DFT results

Within TPSSh, LiNbO3-type ZnTiO3 (space group R3c) (-1.5% uniaxial strain along [0001]) is found to have a calculated minimum direct energy gap of 4.005 eV. Measurements on unstrained ZnTiO3 (R-3) find a band gap of 3.06 eV. SSe₅Sn₃ (space group #156) was studied in r2SCAN0, where its calculated minimum direct energy gap equals 2.117 eV. In the lab, SSe5Sn3 (alloy, P-3m1) shows an optical gap of 1.41 eV (300 K, piezoreflectance). NaNbS2 (space group P63/mmc) was studied in GW (G0W0 from PBE), where its calculated minimum direct energy gap equals 1.857 eV. Within DD-PBE0, Al₂GaN₃ (space group #44) is found to have a calculated minimum direct energy gap of 5.045 eV. In the lab, Al2GaN3 (alloy, P63mc) shows a band gap of 4.87 eV (film, optical transmittance and reflectance). Within PBE0, SrCdO2 (space group R-3m) is found to have a calculated minimum direct energy gap of 4.229 eV. Within HSEsol, InN₄Sc₃ (space group #123) (uniaxial strain ε = +1% along [001]) is found to have a calculated minimum direct energy gap of 1.306 eV. Within SCAN0, Ga₃InN₄ (space group #115) (uniaxial strain ε = +0.75% along [100]) is found to have a calculated minimum direct energy gap of 2.890 eV. When In0.25Ga0.75N (alloy, wurtzite, P63mc) is measured, the band gap is 2.71 eV (film, spectroscopic ellipsometry). Within hybrid DFT (HSE06), GeO₈Si₃ (space group #12) is found to have a calculated minimum direct energy gap of 6.173 eV. Within DFT (r2SCAN), ilmenite cadmium metastannate (uniaxial strain ε = -1.5% along [112̄0]) is found to have a calculated minimum direct energy gap of 1.891 eV. In experiments on unstrained CdSnO3 (ilmenite, R-3), the band gap is 3.07 eV. AlAsInP (space group #17) was studied in HSEsol, where its calculated minimum direct energy gap equals 1.822 eV. IrTaO4 (space group I41md) was studied in hybrid DFT (HSE06), where its calculated minimum direct energy gap equals 2.503 eV, its hole effective mass (harmonic mean over directions) equals 1.212 m_0, its polycrystalline shear modulus in the Voigt-Reuss-Hill approximation equals 96.40 GPa, its modulus of elasticity (Hill average) equals 258.6 GPa, its c11 equals 571.5 GPa and its c12 equals 33.55 GPa. Within QSGW, GaTaO4 (space group Cmmm) (+3% uniaxial strain along [100], other dimensions held) is found to have a calculated minimum direct energy gap of 4.555 eV. Within revPBE0, lanthanum orthotantalate (LaTaO₄) (space group #12) (same cell size and shape as LuTaO₄) is found to have a calculated minimum direct energy gap of 6.438 eV. Within hybrid DFT (HSE06), Ba₄C₂CuNaO₁₀ (space group #121) (at 12 GPa) is found to have a calculated minimum direct energy gap of 3.798 eV. Ag4TiTe4 (space group I-42m) was studied in hybrid DFT (HSE06), where its calculated minimum direct energy gap equals 1.851 eV. Within SCAN+rVV10, SnGe6Si (space group I-4) (+1% biaxial strain in the (001) plane) (remark: doubtful: the gap is so narrow that the bands may be crossed or inverted) is found to have a calculated minimum direct energy gap of 0.083 eV. Within DFT (r2SCAN), Al₂As₈Ga₅In (space group #160) is found to have a calculated minimum direct energy gap of 0.622 eV. Within evGW@r2SCAN, NaAlAsH (space group P63mc) (-1% uniaxial strain along [11-20]) is found to have a calculated minimum direct energy gap of 4.233 eV. enargite-type copper(I) tetrathiophosphate (biaxially strained by -1.6% in the (001) plane) was studied in B3PW91, where its calculated minimum direct energy gap equals 2.841 eV. Within hybrid DFT (HSE06), AlF₆Sb (space group #148) (same cell size and shape as IrAlF₆) is found to have a calculated minimum direct energy gap of 5.596 eV. Within hybrid DFT (HSE06), BiIO₂Sn (space group #107) is found to have a calculated minimum direct energy gap of 2.678 eV and a hole effective mass (harmonic mean over directions) of 1.123 m_0. Within GW (G0W0 from r2SCAN), CdO₆STi (space group #149) is found to have a calculated minimum direct energy gap of 4.287 eV. LiNaMoO4 (space group I-4) was studied in DFT-PBEsol, where its calculated minimum direct energy gap equals 4.672 eV. HP-bismuth sesquioxide (space group #159) (biaxially strained by +1.6% in the (0001) plane) was studied in DFT (LDA), where its calculated minimum direct energy gap equals 1.648 eV. Experiment gives unstrained Bi2O3 (β, tetragonal, P-421c) a band gap of 2.58 eV. Within hybrid DFT (HSE06), CdTe₄Zn₃ (space group #160) is found to have a calculated minimum direct energy gap of 1.829 eV. Al₂GaInP₂Sb₂ (space group #3) (biaxially strained by +1.2% in the (001) plane) was studied in M06, where its calculated minimum direct energy gap equals 1.318 eV. Within SCAN0, Cd2Zn4S5Se (space group R3m) is found to have a calculated minimum direct energy gap of 3.286 eV. Cd₃Mg₂SeTe₄ (space group #160) (biaxially strained by +1.6% in the (101̄0) plane) was studied in BLYP, where its calculated minimum direct energy gap equals 0.488 eV. Within DFT (r2SCAN), Ag3GaP2O8 (space group C2/m) is found to have a calculated minimum direct energy gap of 2.194 eV. Al₃BGaP₅ (space group #160) was studied in DFT (LDA), where its calculated minimum direct energy gap equals 0.935 eV. Within B3LYP, In2AlGaP2Sb2 (space group Pm) is found to have a calculated minimum direct energy gap of 0.835 eV. Within r2SCAN+rVV10+SOC, Si₅Sn₃ (space group #160) (remark: doubtful: the gap is so narrow that the bands may be crossed or inverted) is found to have a calculated minimum direct energy gap of 0.139 eV.